We ran LDA on trigonal TiVN [P3m1] and found that its formation enthalpy is -1.6 eV/atom. We ran HSE06 on Sc3Pd2Zn [P4/mmm] and found that its density of states N(E) averaged over approximately E_F ± 0.2 eV is 0.434 states/eV per atom, its Hill-averaged shear modulus G_H is 44.62 GPa, its Hill-averaged Young's modulus is 116.3 GPa, its C11 is 156.2 GPa, its C12 is 81.40 GPa and its C13 is 66.17 GPa. When cubic Mg2AuAg [Fm-3m] (starting from the Fm-3m structure) is calculated with LAK, the average volume per atom is 18 Å^3/atom. When rhombohedral Na3AuTe2 [R-3c] is calculated with r2SCAN+D4, the hole effective mass (harmonic mean over directions) is 0.807 m0. When tetragonal Ag2InBS4 [I-4] is calculated with DD-r2SCANH, the calculated min. direct gap is 2.649 eV. We ran r2SCAN on rhombohedral GaAlB3N5 [R3m] (external pressure of 20 GPa) (remark: without LO-TO splitting) and found that its highest optical phonon frequency at Γ is 1302 cm⁻¹. We ran r2SCAN on trigonal In6NP4As [P3m1] (external pressure of 1 GPa) and found that its calculated E_gap is 0.0 eV. When tetragonal SrCu2O2 [I4_1/amd] (+1.6% strain along the [110] axis, no transverse cell relaxation) is calculated with r2SCAN (remark: without LO-TO splitting), the highest optical phonon frequency at Γ is 601 cm⁻¹. We ran PBEsol on monoclinic Y3Sc2InN6 [C2/m] and found that its bulk modulus is 180 GPa. When tetragonal Zr8LiPdAg2 [I4/mmm] is calculated with HSE12, the average volume per atom is 21 Å^3/atom. When rhombohedral ordered InP0.2As0.8 [R3m] is calculated with PBEsol, the C44 is 24.03 GPa, the ν (Hill average) is 0.295, the Vickers hardness (empirical model) is 4.128 GPa, the isotropic aggregate V_P is 4.157 km/s, the speed of sound (shear waves, polycrystal) is 2.242 km/s and the Debye temperature derived from elastic moduli is 246.5 K. When VP2 [C2/m] is calculated with r2SCAN, the formation enthalpy is -0.7 eV/atom. We ran r2SCAN on rhombohedral MgCd2WO6 [R3] (+3% shear deformation between [0001] and [11-20]) (remark: doubtful: two programs disagree under PBEsol) and found that its longest Mg bond length in the first coordination shell is 2.155 Å. When orthorhombic NbZrTa2N4 [Pmm2] is calculated with r2SCAN, the resistivity ρ at 300 K is 31 uOhm cm. When tetragonal TaW7 [P4/mmm] is calculated with EAM (force field), the Hill-averaged shear modulus G_H is 144.9 GPa, the Hill-averaged Young's modulus is 373.5 GPa, the C11 is 491.6 GPa, the C12 is 190.4 GPa, the C13 is 202.9 GPa and the C33 is 473.4 GPa. When tetragonal CsRbCa2AsSb [P4mm] is calculated with LDA (remark: doubtful: it includes the strain energy of another functional's geometry), the ΔE_mix vs. P4mm Cs2Ca2AsSb and P4mm Rb2Ca2AsSb is 2.952 meV/atom. We ran MS-B86bl on rhombohedral Ag3AuSe2 [R-3c] and found that its average volume per atom is 22 Å^3/atom. As measured, Ag3AuSe2 (I4132) has a volume of 20.62 Å³/atom (diffraction). We ran HSE06 on tetragonal AuGaSe2 [I-42d] and found that its average volume per atom is 25 Å^3/atom. We ran HSE06 on orthorhombic AgCNSe [Pnnm] (using the AgCNS cell parameters) and found that its mean NN distance is 1.579 Å and its average Se-site bond length (first coordination sphere) is 1.808 Å. When tetragonal Rb2ZnGeSe4 [I-42m] (-2% (100) biaxial strain) is calculated with r2SCAN, the static ε_r is 8. We ran EAM (force field) on orthorhombic W3Pt6CoCu2 [Cmmm] and found that its average volume per atom is 15 Å^3/atom. When hexagonal LaPtZn [P6_3/mmc] is calculated with r2SCAN, the lowest optical-branch frequency at the BZ center (negative for an imaginary mode) is 58.81 cm⁻¹. When chalcopyrite-type CuPN2 is calculated with r2SCAN, the average volume per atom is 10 Å^3/atom. We ran r2SCAN on monoclinic ordered MgTe0.5S0.5 [Pm] and found that its ω_max(Γ) of the simulation cell is 346.0 cm⁻¹ and its ΔE_mix vs. R3m MgS and R3m MgTe is 36.93 meV/atom.